First-principles data

When zirconium ruthenium nitride (ZrRuN2) in R-3m, No. 166 (pressure: 10 GPa) is calculated with PBE, the computed lowest direct bandgap is 0.733 eV.
We ran PET-OMat-S (machine-learned potential) on S2SeZn3 in I-4m2, No. 119 and found that its Hill-averaged shear modulus GH is 31.29 GPa, its polycrystalline Young's modulus (Hill) is 80.71 GPa, its elastic stiffness coefficient c11 is 114.8 GPa, its elastic stiffness coefficient c12 is 26.61 GPa, its elastic stiffness coefficient c13 is 50.69 GPa and its elastic stiffness coefficient c33 is 89.84 GPa.
We ran BLYP on HNNi2 in P-4m2, No. 115 (pressure: 16 GPa) and found that its atomic volume is 8.1 A^3/atom.
When GeSiO4 in Cmmm is calculated with rigid-ion Morse (force field) (remark: without LO-TO splitting), the ω_max(Γ) is 1003 1/cm.
We ran MS2 on tungsten titanium oxide (WTiO4) in Cmmm, No. 65 and found that its density of states at the Fermi level is 0.562 states/eV per atom.
We ran HSE06 on SSe2Sn3 in P-3m1, No. 164 and found that its computed energy band gap is 0.35 eV.
We ran LDA on TaRuIrCo in Pmmm and found that its DOS within ~0.2 eV of EF is 0.868 states/eV per atom and its mean carrier speed at the Fermi energy is 3.902 10⁵ m/s.
When rubidium tin fluoride (Rb2SnF6) in P-3, No. 147 (under +1.8% shear between [0001] and [1-100]) is calculated with PBE, the mean nearest-neighbour (NN) spacing is 2.227 Å, the distance from rubidium to the closest atom in its first coordination shell is 2.987 Å and the maximum first-shell bond length around rubidium is 3.253 Å.
We ran HSE06@PBE on GeO4Sn in P21/c, No. 14 and found that its computed energy band gap is 2.52 eV.
When AlN in P63/mmc (-0.75% uniaxial strain along [11-20]) is calculated with PBE, the atomic volume is 8.6 A^3/atom. Experimentally, unstrained AlN (P63mc) has a volume of 10.43 Å³/atom (diffraction).
When MgZn3O4 in P3m1 is calculated with PBE, the atomic volume is 12.3 A^3/atom.
When Ge3Si7 in Imm2 (+3% biaxial strain in the (001) plane) is calculated with PBE, the atomic volume is 22.2 A^3/atom.
When iron selenide (FeSe) in P63/mmc, No. 194 (FM ordering) is calculated with MS2, the DOS within ~0.4 eV of EF is 0.655 states/eV per atom, the DOS spin polarization near EF is 41.19 % and the highest spin moment of any atom is 0.410 μB.
When zinc hafnium oxide (ZnHfO3) in Cm, No. 8 is calculated with PBE, the calculated density is 7.597 g/cc, the mean nearest-neighbour (NN) spacing is 1.981 Å, the unit-cell edge length a is 14.04 Å, the lattice constant b is 3.228 Å, the lattice parameter c is 5.823 Å and the conventional unit cell angle β is 104.7 deg.
We ran MACE-MPA-0 (machine-learned potential) on CuS2Sb in Pnma, No. 62 (remark: doubtful: it includes the strain energy of another functional's geometry) and found that its E_form is -0.24 eV/atom. When it is measured, the formation enthalpy is -127 kJ/mol (at 298 K, by electromotive force measurements).
We ran PBE on TiNbRu2 intermetallic in Fm-3m, No. 225 and found that its compression modulus is 225 GPa.
When tungsten molybdenum selenide (WMo3Se8) in Pm, No. 6 is calculated with r2SCAN+D3(BJ), the E_form is -0.61 eV/atom.
We ran HSE06@PBE on MoSSe in Cm (+1.5% biaxial strain in the (100) plane) and found that its computed energy band gap is 1.06 eV. In experiments on MoSSe (P3m1), the optical gap is 1.78 eV (film, 1 layer, 0 K, photoluminescence of the neutral exciton).
We ran TPSS on a 2D sheet of BiSSbTe2 (in-plane εxx = εyy = -0.5%) and found that its computed energy band gap is 0.86 eV.
When Ni9GaAl2 intermetallic in P4/mmm, No. 123 (under uniaxial strain of +3% in the [100] direction) is calculated with LDA (remark: doubtful), the DOS within ~0.4 eV of EF is 0.903 states/eV per atom and the DOS spin polarization near EF is -11.43 %.
When a 2D sheet of tin selenide (SnSe) (in-plane εxx = εyy = -1%) is calculated with GLLB-SC (remark: doubtful), the me* is 0.12 m0.
We ran PBE0@PBE on β-NOTa (under uniaxial strain of -1.2% in the [001] direction) and found that its computed lowest direct bandgap is 4.111 eV. Measurements on unstrained NOTa (P21/c) find a smallest direct gap of 2.67 eV (powder, optical).
When AgCo2Al3 in P2/m is calculated with PET-OMat-S (machine-learned potential), the Hill-averaged shear modulus GH is 59.21 GPa, the polycrystalline Young's modulus (Hill) is 154.5 GPa, the isotropic Poisson ratio (VRH) is 0.305, the polycrystalline longitudinal sound velocity is 5.794 km/s, the transverse acoustic velocity vT in polycrystalline form is 3.070 km/s and the Debye temperature ΘD from the average sound velocity is 428.9 K.
When Sb2WO6 in Aea2 (-1% biaxial strain in the (010) plane) is calculated with PBEsol, the atomic volume is 13.4 A^3/atom. Experimentally, unstrained Sb2WO6 (P-1) has a volume of 14.04 Å³/atom (295 K, diffraction).